Simulation summary

A neutral Ge(Si) center (next to 3 Ge and 1 Sn) in trigonal GeSiSn [P3m1, #156] (24-site supercell, all Δμ = 0 relative to the elemental phases) was studied in SevenNet-l3i5 (machine-learned potential), where its formation energy equals -0.3 eV.
As measured, undoped ZnSiAs2 (chalcopyrite, I-42d) has a band gap of 1.7 eV (298 K). Within r2SCAN, Al substituting for Si in chalcopyrite ZnSiAs2 [I-42d] (1 in 8) is found to have a calculated widest gap near the Fermi level of 1.505 eV and a calculated gap between filled and empty levels of 0.000 eV.
A neutral v(Se) center (site 2 of 3) in monoclinic Bi₂Sb₂Se₃Te₃ [Cm, #8] (supercell of 30 atoms) was studied in PBE+D3(BJ), where its mean outward shift of the defect site's first shell of neighbours equals -0.138 Å and its largest shift of a host atom equals 0.320 Å.
A B(Si) center in sinoite (disilicon dinitride oxide) (1 in every 12 substituted) was studied in PBE, where its net spin moment of the cell equals 0.997 μB and its largest spin moment on one atom equals 0.199 μB.
A neutral v(Cu) center in cubic Br₃Cu₄I [P4̄3m, #215] (32-site supercell, all Δμ = 0 relative to the elemental phases) was studied in PBEsol, where its formation energy equals -0.7 eV.
tetragonal As₃GaIn₂ [I4̄m2, #119] was studied in LDA, where its lattice constant a equals 4.159 Å and its lattice constant c equals 17.70 Å.
Within PBEsol, a C(N) center (site 2 of 6) in monoclinic Al₂InN₃ [Cm, #8] (1 in every 18 substituted) is found to have a substitution energy of 4.3 eV.
Within PET-MAD-S 1.6+D3(BJ) (machine-learned potential), monoclinic PdPtTe₄ [P2₁/c, #14] is found to have a volume of 24 Å³/atom.
A Ga(Al) center in 211 MAX phase AlCNb₂ (1 in every 8 substituted) was studied in PBE, where its density of states within about 0.4 eV of the Fermi level equals 0.372 states/eV per atom.
The (001) surface of PdSn [Pnma] (6.3 Å film) was studied in PET-OMAD-S (machine-learned potential), where its surface energy equals 1.0 J/m2.
tetragonal Al₂Y₃ [P4₂/mnm, #136] was studied in r2SCAN, where its calculated band gap equals 0.0 eV.
tetragonal lithium aluminum selenide (LiAlSe₂) [I4̄2d, #122] was studied in PET-OMAD-S (machine-learned potential), where its volume equals 23 Å³/atom.
Within PBEsol, P substituting for B in TiB [Pnma] (1 in 16) is found to have a density of states within about 0.4 eV of the Fermi level of 0.516 states/eV per atom.
Within PBEsol, cubic GaIn₃Sb₄ [P4̄3m, #215] is found to have a bulk modulus of 46 GPa.
Within PBE, the (112̄0) facet of hexagonal CuPSr [P6₃/mmc, #194] (film thickness 4.1 Å) is found to have an electron affinity of 2.5 eV.
An ultrathin sheet of rhombohedral AsFMo [R3m, #160] (2L) was studied in PBE+D3(BJ), where its mean distance to the nearest neighbour equals 2.312 Å, its height between the outermost atoms equals 9.253 Å and its mean spacing of the layers equals 6.074 Å.
A Br(S) center in trigonal lithium thiogallate (LiGaS₂) [P3̄m1, #164] (1 in every 18 substituted) was studied in SevenNet-l3i5 (machine-learned potential), where its substitution energy equals -0.4 eV.
A sheet of WReS2Te2 [Pm] (1 layer) was studied in PBE+D3(BJ), where its density of states within about 0.2 eV of the Fermi level equals 0.406 states/eV per atom.
Within PW91, the (112̄0) facet of WC-type niobium nitride (film thickness 8.9 Å) is found to have a density of states within about 0.2 eV of the Fermi level of 0.557 states/eV per atom.
Within PBE+D3(BJ), the (0 1 0) facet of monoclinic Ge₃SiSn₂ [Cm, #8] (d_slab = 8.4 Å, hydrogen termination) is found to have an electron affinity of 3.5 eV.
orthorhombic HfO₈Si₂Sn [Imm2, #44] was studied in PBE (remark: doubtful: the cell and its end members may not have kept one structure), where its energy of mixing from SnSi3O8 and SnHf3O8 in the Immm structure equals 64.11 meV/atom.
As measured, Hf3S5Se (alloy, P-3m1) has a band gap of 1.73 eV (300 K, optical absorption edge). trigonal Hf₃S₅Se [P31m, #157] was studied in HSE06, where its calculated smallest direct gap equals 2.313 eV.
Within PBE, the (110) surface of Zr2TiN3 [I4/mmm] (9.0 Å film) is found to have a mean distance to the nearest neighbour of 2.140 Å, a distance between the film's outermost nuclei of 6.883 Å and a shortest distance between two atoms of 2.020 Å.
A neutral v(Cl) center in a sheet of cadmium chloride (CdCl₂) (supercell of 36 atoms) was studied in PBE (remark: doubtful), where its electron affinity equals 4.9 eV.
monoclinic Ba₂LaO₆Sb [C2/m, #12] was studied in PBEsol, where its electron effective mass equals 0.57 m_e.
Within PBEsol, cubic CdO₄Zn₃ [Pm3̄m, #221] is found to have a formation energy of -1.2 eV/atom.
A (112̄0)-cut slab of potassium bismuth sulfide (KBiS₂) (thickness ≈ 10 Å, Ag substituted for the outermost K) was studied in HSE06@PBE, where its electron affinity equals 4.3 eV.
The (0 1 0) facet of monoclinic lanthanum tantalate (LaTaO₄) [P2/c, #13] (film thickness 11.3 Å) was studied in HSE06@PBE, where its electron affinity equals 1.9 eV.
An ultrathin sheet of rhombohedral CrGeTe₃ [R3̄, #148] (2L) was studied in r2SCAN, where its electron affinity equals 4.6 eV.
Within PET-OMat-S+D3(BJ) (machine-learned potential), a Co(Ru) center (next to 1 Ge, 6 Ru and 6 Si) in rhombohedral GeRu₄Si₃ [R3, #146] (1 in every 16 substituted) is found to have a substitution energy of 0.2 eV.
The (110) surface of MnFe2Co [P4mm] (6.0 Å film) was studied in PBE (remark: doubtful), where its magnetic moment equals 2.3 μB/atom.
The (0 0 1) facet of orthorhombic Co₂NiSi₆ [Immm, #71] (film thickness 5.6 Å) was studied in LDA, where its density of states within about 0.2 eV of the Fermi level equals 0.458 states/eV per atom.